Computed values

Compound  Symmetry  Case  Theory  Remark  Result  measured
Cu5V2O10  P-1  (01-2) surface  r2SCAN+U+rVV10  perhaps lowered by a distortion  surface energy σ 0.86 J/m2  -
HfNiSi2(101)  P4/nmm  ISPIN = 1  DFT-r2SCAN  -  surface energy σ 1.90 J/m2  -
perovskite LaScO3  -  -  r2SCAN, at 300 K with vibrations  -  r2SCAN volume at room temperature including vibrational effects 13.46 Å³/atom  volume = 13.31 Å³/atom (diffraction)
Sr12BiCu12Sc11Se36  C2/m  -  DFT-r2SCAN  -  cell volume per atom 22.9 Å³/atom  -
Zr2SbP  P63/mmc  (10-10) surface  RPBE  -  nitrogen adsorption energy calculated with the RPBE functional 0.06 eV  -
ScZrN2  P4/mmm  -  DFT-PBEsol  -  density 5.96 g/cm3; decomposition energy ΔE_d (compound minus competing phases) -7 meV atom⁻¹; total density of states (TDOS) at E_F 0.22 per eV per atom  -
Hf3ZrO  R-3  -  DFT-r2SCAN  -  cell volume per atom 18.5 Å³/atom  -
delafossite AgInO2  R-3m  (01-12) surface  r2SCAN+rVV10  -  χ (semilocal DFT) 4.89 eV; ionisation potential from a semi-local functional 5.65 eV  -
Ba2FeUO6  Fm-3m  -  r2SCAN+U  -  net spin moment 0.60 μ_B/atom  -
Ir4Al13(31-1)  C2/m  -  DFT-r2SCAN  perhaps lowered by a distortion  surface energy σ 1.44 J/m2  -
ZrAu3  Pmmn  -  DFT-r2SCAN  -  shear elastic modulus 48 GPa; Young's modulus of elasticity 132 GPa  -
Zn17VW18N36(0001)  P-3m1  -  DFT-r2SCAN  -  surface energy σ 1.69 J/m2  -